First-principles data

| Compound | Symmetry | System | measured | Theory | Remark | Result |
|---|---|---|---|---|---|---|
| matlockite-type BaClF | P4/nmm | - | - | vdW-DF-cx | - | computed direct gap Eg^dir 5.35 eV |
| Heusler Ru₂MnSi | - | - | a = 5.887 Å (powder) | r2SCAN+D4 | - | lattice constant a 5.869 angstrom |
| CaCl2-type CaBr₂ | - | - | formation enthalpy = -682.8 kJ/mol | optB86b-vdW | - | formation enthalpy -2.09 eV per atom |
| cubic La2O3 | Ia-3 | - | La2O3 (trigonal, P-3m1): formation enthalpy = -1793 kJ/mol | BEEF-vdW | - | formation enthalpy -3.48 eV per atom |
| t-Se | - | - | smallest direct gap = 1.95 eV (at an unstated temperature) | r2SCANh | - | computed direct gap Eg^dir 2.26 eV |
| wolframite-type MnMoO₄ | - | - | MnMoO4 (C2/m): static permittivity = 9.32 (polycrystal, 97% dense, microwave dielectric measurement) | r2SCAN+D4, with HSE06's ε∞ | - | total (electronic + ionic) dielectric constant 17.5 |
| olivine-type LiMgPO₄ | - | - | - | r2SCANh | - | ε∞ 2.54 |
| Ba3V2O8 | R-3m | - | - | r2SCAN0 | the highest of several in any direction | LO(Γ) frequency 978 1/cm |
| Cs₂W₃O₉(TeO₃) | P6₃ | structure from r2SCAN with the rVV10 vdW correction | - | DFT-r2SCAN | - | ε∞ 4.19 |
| Cd₄As₂I₃ | Pa3̄ | - | volume = 30.46 Å³/atom (diffraction) | DFT-r2SCAN | - | cell volume per atom 31.5 Å^3/atom |
| RbBiGeS₄ | P2₁/c | - | volume = 27.41 Å³/atom (153 K, diffraction) | r2SCAN+rVV10 | - | cell volume per atom 26.9 Å^3/atom |
| spinel ZnGa2O4 | Fd-3m | - | - | DFT-PBE | - | C33 234 GPa; C44 106 GPa; C66 106 GPa |
| chalcopyrite AgGaS₂ | - | - | bulk modulus = 66.8 GPa | MS2 | - | bulk modulus B0 67 GPa |
| Ba3GeS5 | Pnma | - | a = 12.053, b = 9.55, c = 8.598 Å (296 K, diffraction, on the paper's own axes) | AM05 | - | lattice constant a 11.970 angstrom; lattice constant b 9.524 angstrom; c-axis lattice parameter 8.588 angstrom |
| Li₂SiO₃ | Cmc2₁ | - | a = 9.394, b = 5.404, c = 4.649 Å (298 K, diffraction, on the paper's own axes) | DFT-PBE | - | lattice constant a 9.454 angstrom; lattice constant b 5.437 angstrom; c-axis lattice parameter 4.729 angstrom |
| tetragonal rutile SnO₂ | - | - | bulk modulus = 203 GPa (rutile) | optB88-vdW | - | bulk modulus B0 181 GPa |